DFT results

Sn2Ge2SeTe3 (No. 8), -1% uniaxial strain along [001]; revPBE; hole mass (harmonic mean over directions) 0.390 m_e
ilmenite-type SnMnO3 (No. 148), -3% biaxial strain in the (0001) plane; mBJ; largest spin moment on one atom 4.598 μB
NbTaN2 (No. 174), -1% biaxial strain in the (0001) plane; GGA-PBE; volume 11.4 Å³/atom
Ge2SiC (No. 8); r²SCAN; volume 16.1 Å³/atom
Gd2SeP (No. 166), +1.5% biaxial strain in the (0001) plane; GGA-PBE (remark: doubtful); density of states within about 0.2 eV of the Fermi level 0.567 states/eV per atom
InCuO2 (No. 99), at 12 GPa; GGA-PBE; lattice constant a 3.909 Å; lattice constant c 2.956 Å; density 7.734 g/cm³; mean distance to the nearest neighbour 2.078 Å; shortest distance from Cu to its first shell of neighbours 1.955 Å; longest distance from Cu to its first shell of neighbours 1.955 Å
Al2FeLuO6 (No. 155); r²SCAN (remark: not the ground state); net moment 0.50 μB/atom
Mg3ZnF8 (C2/m); GGA-PBE; volume 11.6 Å³/atom
SnOsO (No. 31); GGA-PBEsol; shear modulus (Hill average) 42.24 GPa; Young's modulus (Hill average) 106.8 GPa; Poisson's ratio (Hill average) 0.264; longitudinal speed of sound in a polycrystal 3.369 km/s; transverse speed of sound in a polycrystal 1.908 km/s; elastic Debye temperature 253.3 K
In2Ag (No. 139), at 2 GPa; SevenNet-0 (machine-learned potential); volume 22.3 Å³/atom; vs observed: In2Ag (I4/mcm) at ambient pressure: volume 22.17 Å³/atom (diffraction)
MgCaF4 (No. 65), +2.4% uniaxial strain along [100]; GGA-PBE; longest distance from Ca to its first shell of neighbours 2.285 Å; mean transverse strain -0.557 %
CsBr (No. 225), on the lattice of CsI; GGA-PBEsol; mean electronic relative permittivity 2.397; long-wavelength refractive index (mean over directions) 1.548; birefringence (extraordinary less ordinary index) 0.000; vs observed: unstrained CsBr (Pm-3m): electronic permittivity 2.87, refractive index 1.66
Bi2S3, 2D sheet; WC; computed smallest direct gap 1.478 eV
Ti4ZrN5 (No. 166), -0.8% biaxial strain in the (0001) plane; GFN1-xTB (tight binding); volume 9.2 Å³/atom
SnTaSe4, 2D sheet; GGA-PBEsol; work function 5.27 eV
ZrHfO4 (No. 7), -0.8% uniaxial strain along [001]; GGA-PBEsol; volume 11.1 Å³/atom